According to DFT (PBE), H6Na3O7Ta (space group R3, rhombohedral) (under biaxial strain of +2.4% in the (0001) plane, other dimensions fixed) (remark: doubtful) has a hole conductivity effective mass (directional harmonic mean) of 5.632 m₀.
According to DFT (PBEsol), AsBrCoMn (space group P3m1, trigonal) (pressurized to 4 GPa) has a density of states N(E) averaged over approximately EF ± 0.2 eV of 0.690 states/eV per atom, an average electron speed at the Fermi level of 2.343 10⁵ m/s, a spin polarisation near the Fermi level of -22.24 % and a max. atomic spin moment ms of 2.804 Bohr magnetons.
At the GFN1-xTB (tight binding) level, Sn3Si5 (space group P-43m) shows a shear modulus (VRH average) of 25.40 GPa, a VRH-averaged elastic modulus E of 68.26 GPa, a C11 of 99.81 GPa, a C12 of 59.06 GPa, a C44 of 29.44 GPa and a Poisson's ratio (Voigt–Reuss–Hill average) of 0.343.
According to DFT (PBEsol), K2SeBr6 (potassium hexabromoselenate) (space group Fm-3m, cubic) (under biaxial strain of +2.25% in the (001) plane) has an electron band mass of 0.32 m₀.
At the PET-MAD-S 1.6 (machine-learned potential) level, Ag2AlAsIr2 (space group P4mm, tetragonal) (remark: without LO-TO splitting) shows a highest optical phonon frequency at Γ of 376 cm-1.
At the r2SCAN+D3(BJ) level, 2H-WS2 (space group P63/mmc) (-2.25% uniaxial strain along [11-20]) (remark: doubtful) shows an electron band mass of 0.52 m₀.
According to TPSS, SmRuSi (space group P4/nmm) has a magnetic moment of 2.01 μB per atom. When SmRuSi (P4/nmm) is measured, the saturation moment per atom is 0.05 μB (magnetization).
According to r2SCAN meta-GGA, N5Nb2Ta2Zr (space group I4/mmm, tetragonal) has a volume of 11.0 Å³ per atom.
At the EAM (force field) level, Fe5Co3Ni2 (space group Cmmm) shows a bulk elastic modulus of 141 GPa.
According to PBE+D3(BJ), Se (selenium) (space group P3121, trigonal) (under biaxial strain of -1.5% in the (0001) plane) has an energy relative to the unstrained structure of 1.256 meV/atom and an average of the two in-plane principal stresses (tension taken as positive) of -0.513 GPa.
At the DFT-LDA level, CuIn2Ni (space group P2/m, monoclinic) shows a volume of 16.9 Å³ per atom.
According to PBE+D3(BJ), AuHO (space group Aem2, orthorhombic) (under biaxial strain of -0.8% in the (100) plane) (remark: doubtful: the gap is so narrow that the bands may be inverted) has an electron band mass of 0.69 m₀.